LDA gives Ge3H12AlN (space group R3m) a hole mass (harmonic mean over directions) of 1.655 m_e.
r2SCAN0 gives rhombohedral Zr<sub>2</sub>TiS<sub>3</sub>Se<sub>3</sub> (space group R3) (+0.5% uniaxial strain along [11-20]) a calculated band gap of 1.90 eV.
r²SCAN gives tetragonal Pb<sub>3</sub>Cd<sub>2</sub>S<sub>5</sub> (space group I4/mmm) a volume of 24.3 Å³ per atom.
HSE06+D3(BJ) gives trigonal Hf<sub>3</sub>Sn<sub>2</sub>Se<sub>7</sub>Te<sub>3</sub> (space group P3m1) (remark: doubtful: it includes the strain energy of another functional's geometry) a formation energy of -0.93 eV per atom.
r²SCAN gives cubic Mg<sub>2</sub>GeS<sub>4</sub> (space group Fd-3m) a bulk modulus of 78 GPa.
PET-MAD-S 1.6+D3(BJ) (machine-learned potential) gives orthorhombic CsLaCdS<sub>3</sub> (space group Cmcm) a shear modulus (Hill average) of 15.40 GPa, a Young's modulus (Hill average) of 38.52 GPa, a Poisson's ratio (Hill average) of 0.250, a longitudinal speed of sound in a polycrystal of 3.256 km/s, a transverse speed of sound in a polycrystal of 1.879 km/s and an elastic Debye temperature of 198.8 K.
GGA-PBEsol predicts that ZrSeTe (space group I212121) has a median energy of the optical transitions of 3.205 eV.
r²SCAN predicts that In2Ga2Al3P7 (space group R3m) has a formation energy of -0.54 eV per atom.
PBEsol+DMFT gives tetragonal Zr<sub>2</sub>Pd<sub>2</sub>InP (space group I-42d) a calculated band gap of 0.38 eV.
GGA-PBEsol predicts that orthorhombic PtSi<sub>4</sub> (space group Ccce) (at 5 GPa) has a volume of 14.6 Å³ per atom.
Experimentally, NiHf (Cmcm) has a formation enthalpy of -96.6 kJ/mol (298 K, direct synthesis calorimetry). LDA gives B2 NiHf (space group Pm-3m) a formation energy of -0.43 eV per atom.
HSE gives rhombohedral In<sub>7</sub>P<sub>2</sub>As<sub>3</sub>Sb<sub>2</sub> (space group R3m) a calculated band gap of 0.00 eV.
HSE gives hexagonal RbScTe<sub>2</sub> (space group P6<sub>3</sub>/mmc) a formation energy of -1.45 eV per atom.
MACE-MPA-0 (machine-learned potential) gives tetragonal VRh<sub>2</sub> (space group I4/mmm) (on the lattice of CrRh2) an elastic constant C44 of 120.8 GPa, a Poisson's ratio (Hill average) of 0.313, a longitudinal speed of sound in a polycrystal of 6.096 km/s, a transverse speed of sound in a polycrystal of 3.178 km/s and an elastic Debye temperature of 443.9 K.
HSE gives rhombohedral ordered Mg<sub>0.8</sub>Zn<sub>0.2</sub>S (space group R3m) (-1.5% uniaxial strain along [11-20]) a volume of 21.9 Å³ per atom.
PET-OMat-S (machine-learned potential) gives In4PAsSb2 (space group C2) a shear modulus (Hill average) of 22.65 GPa, a Young's modulus (Hill average) of 57.94 GPa, a highest zone-centre vibration of the computed cell of 266.6 cm⁻¹, an energy relative to the P-4m2 order of -3.839 meV/atom, a Poisson's ratio (Hill average) of 0.279 and a Vickers hardness (empirical estimate) of 3.420 GPa.
rev-vdW-DF2 gives monoclinic V<sub>2</sub>Hf<sub>2</sub>S<sub>5</sub>Se<sub>3</sub> (space group Pm) a mean distance from the Hf site to its 6 nearest neighbours of 2.568 Å.
HSE predicts that tetragonal TiNbCo<sub>2</sub>Cu (space group P4<sub>2</sub>/mnm) has a density of states within about 0.4 eV of the Fermi level of 0.547 states/eV per atom.
GFN1-xTB (tight binding) predicts that tetragonal Ti<sub>4</sub>TaC<sub>5</sub> (space group I4/m) (at 15 GPa) has a volume of 8.8 Å³ per atom.
r²SCAN predicts that Rb3CrH6 (space group Fm-3m) has a lowest optical phonon at the zone centre (negative if imaginary) of 70.52 cm⁻¹.
r²SCAN gives cubic Y<sub>4</sub>Si<sub>3</sub> (space group I-43d) (at 1.5 GPa) a lattice constant a of 8.737 Å, a density of 4.381 g/cm³, a mean distance to the nearest neighbour of 2.870 Å and a mean distance from the Si site to its 4 nearest neighbours of 2.870 Å.
r²SCAN gives Ag7Cu (space group Fmmm) (remark: without LO-TO splitting) a highest zone-center phonon of 175 cm⁻¹.
BEEF-vdW gives hexagonal W<sub>3</sub>VS<sub>8</sub> (space group P-6m2) a calculated band gap of 0.00 eV.
GGA-PBEsol predicts that monoclinic SnHg<sub>5</sub>S<sub>3</sub>TeSe<sub>2</sub> (space group Cm) has a calculated band gap of 0.00 eV.